{"formula": "Zn3SeS2", "sg": "#44", "xc": "HSE06 hybrid DFT", "calculated band gap [eV]": 2.8}
{"formula": "Cd2OF2", "sg": "Cc", "xc": "HSE06 hybrid DFT", "calculated band gap [eV]": 2.6}
{"formula": "Cs2NaTaO4", "sg": "#11", "xc": "HSE06 hybrid DFT", "calculated band gap [eV]": 5.7}
{"formula": "TlHgTaF6", "sg": "#216", "xc": "HSE06 hybrid DFT", "calculated band gap [eV]": 4.4}
{"formula": "KSnGeH", "sg": "#156", "xc": "DD-RSH-CAM with spin-orbit coupling", "calculated band gap [eV]": 1.0}
{"formula": "indium monosulfide", "sg": "#62", "xc": "an optimally tuned hybrid with spin-orbit coupling", "calculated band gap [eV]": 2.6, "measured": "InS (orthorhombic, Pnnm): band gap 1.9 eV"}
{"formula": "NaTl2ScI6", "sg": "Fm-3m", "xc": "HSE06 hybrid DFT", "calculated band gap [eV]": 3.2}
{"formula": "tantalum mononitride", "sg": "#194", "xc": "r2SCAN meta-GGA", "calculated band gap [eV]": 0.0, "measured": "TaN (ε, hexagonal B35): band gap 0 eV (a metal, no gap)"}
{"formula": "BaNdO(BO3)", "sg": "#189", "xc": "PBE0", "remark": "4f levels left out", "calculated band gap [eV]": 5.7}
{"formula": "Zr2SnO5", "sg": "P21/c", "xc": "HSE06 hybrid DFT", "calculated band gap [eV]": 3.1}
{"formula": "NaTlSe", "sg": "#216", "xc": "HSE06 hybrid DFT", "calculated band gap [eV]": 1.5}
{"formula": "Ra2LuSbO6", "sg": "Fm-3m", "xc": "HSE06 hybrid DFT", "calculated band gap [eV]": 5.1}
{"formula": "Li15Cu8Sb6", "sg": "#166", "xc": "r2SCAN meta-GGA", "calculated band gap [eV]": 0.0}
{"formula": "La4Lu", "sg": "#166", "xc": "r²SCAN+rVV10", "calculated band gap [eV]": 0.0}
{"formula": "InAlI4", "sg": "#88", "xc": "HSE06 hybrid DFT", "calculated band gap [eV]": 3.0}
{"formula": "Li4Mg2ON2", "sg": "P3m1", "xc": "HSE06 hybrid DFT", "calculated band gap [eV]": 2.1}
{"formula": "Na5Co2Al3O10", "sg": "#166", "xc": "HSE06 hybrid DFT", "calculated band gap [eV]": 4.3}
{"formula": "LuMg4O4N", "sg": "#139", "xc": "HSE06 hybrid DFT", "calculated band gap [eV]": 1.9}
{"formula": "RbVB2O6", "sg": "#33", "xc": "r2SCAN meta-GGA", "calculated band gap [eV]": 2.8}
{"formula": "lutetium(III) chloride", "sg": "#225", "xc": "HSE06 hybrid DFT", "calculated band gap [eV]": 3.5}
{"formula": "CaIn2P2", "sg": "#194", "xc": "DD-r²SCANH with spin-orbit coupling", "calculated band gap [eV]": 1.3}
{"formula": "KTlO", "sg": "#12", "xc": "DD-r²SCANH with spin-orbit coupling", "calculated band gap [eV]": 2.5}
{"formula": "zinc blende cadmium selenide", "sg": "#216", "xc": "HSE06 hybrid DFT", "calculated band gap [eV]": 1.5, "measured": "band gap 1.7 eV (sphalerite, 300 K, direct)"}
{"formula": "AgBiSeCl2", "sg": "#63", "xc": "HSE06 hybrid DFT", "calculated band gap [eV]": 2.0}
{"formula": "Zn3Be2Te5", "sg": "C2", "xc": "HSE06 hybrid DFT", "calculated band gap [eV]": 2.8, "measured": "Zn3Be2Te5 (alloy, F-43m): smallest direct gap 2.97 eV (film, doped, 295 K, optical absorption edge)"}
{"formula": "lithium hexafluorozirconate", "sg": "#15", "xc": "r2SCAN meta-GGA", "calculated band gap [eV]": 6.4}
{"formula": "Ba2BiSbAs", "sg": "#44", "xc": "r²SCAN+rVV10", "calculated band gap [eV]": 0.0}
{"formula": "Na2CdZnP2", "sg": "#59", "xc": "HSE06 hybrid DFT", "calculated band gap [eV]": 1.3}
{"formula": "LuOAt", "sg": "C2/m", "xc": "r²SCAN+D4", "calculated band gap [eV]": 3.0}
{"formula": "Tl4BaS3", "sg": "I4/mcm", "xc": "HSE06 hybrid DFT", "calculated band gap [eV]": 1.0}
{"formula": "RbVCl3F3", "sg": "#160", "xc": "HSE06 hybrid DFT", "calculated band gap [eV]": 2.5}
{"formula": "scheelite hafnium germanate", "xc": "DD-r²SCANH with spin-orbit coupling", "calculated band gap [eV]": 7.2}